Computed values

Ti2N2O [C2/m] by r2SCAN+rVV10 => volume per atom 10.8 Å³ per atom
Mn2CoAl [F-43m], +1.5% biaxial strain in the (110) plane by PBEsol (remark: doubtful) => lowest optical-branch frequency at the BZ center (negative for an imaginary mode) 242.7 cm⁻¹
Pb2Cd2SSe3 [R3m] by r2SCAN => volumetric mass density 7.446 g/cc, average nearest-neighbor distance ⟨dNN⟩ 2.903 Å, a-axis lattice constant 4.145 Å, unit-cell edge length c 40.84 Å, mean Pb-site bond distance (CN = 6) 3.030 Å
Cs2Zn2AsP [C2/m] by MACE-MPA-0 (machine-learned potential) => aggregate shear-wave velocity VS 2.161 km s⁻¹, Debye temperature from elastic constants 227.1 K
LaScPt2Zn [I-4m2] by SevenNet-0 (machine-learned potential) => polycrystalline shear modulus in the Voigt-Reuss-Hill approximation 17.43 GPa, E_Hill 49.43 GPa, C11 108.3 GPa, C12 96.58 GPa, C13 88.39 GPa, C33 148.9 GPa
2H-NbSe2 [P63/mmc], +4.5% biaxial strain in the (0001) plane by HISS => density of states N(E) averaged over approximately EF ± 0.2 eV 0.890 states/eV per atom
HgO [P3_221] by SevenNet-0+D3(BJ) (machine-learned potential) => volume per atom 16.7 Å³ per atom [observed: HgO (Imm2): volume 16.13 Å³/atom (diffraction)]
Y2Pt2Cu [Immm] by r2SCAN => a-axis lattice constant 4.258 Å, lattice parameter b 5.708 Å, unit-cell edge length c 8.259 Å, volumetric mass density 10.45 g/cc, average nearest-neighbor distance ⟨dNN⟩ 2.714 Å
AgSb2F12 [P-1] by r2SCAN => density of states N(E) averaged over approximately EF ± 0.4 eV 0.209 states/eV per atom
DyCoSi [P4/nmm] by PET-OMat-S (machine-learned potential) => E_f -0.74 eV per atom
ordered BaSe0.25Te0.75 [Cmmm] by r2SCAN => volume per atom 42.2 Å³ per atom
cinnabar (HgS) [P3221] by DD-r2SCANH => calculated band gap 2.35 eV [observed: band gap 2.1 eV (cinnabar (alpha), direct)]
CaZrSb2 [Cm] by r2SCAN => volume per atom 28.7 Å³ per atom
Au2NiSn [P4/mmm] by PBEsol => Debye temperature from elastic constants 174.4 K
MnFeSi8 [Cmmm] by r2SCAN (remark: doubtful) => total magnetic moment per atom 0.16 μB per atom
CaZnO2 [P-4m2] by r2SCAN => effective mass of electrons 0.29 m_e